Simulation summary

HSE06@PBE gives Hf2Sn2S7Se [No. 8] ((001) biaxial strain, ε = +2%) a theoretical band gap of 0.91 eV.

DFT-PBE predicts that PdNi3Ge2Si2 [Pm] has a formation energy of -0.40 eV/atom.

As measured, ZrN (Fm-3m) has a volume of 11.99 Å³/atom (diffraction). rVV10 predicts that rock-salt ZrN has a volume of 12.4 Å³/atom.

PET-OMAD-S (machine-learned potential) gives WMo2C3 [P-6m2] a volume of 10.2 Å³/atom.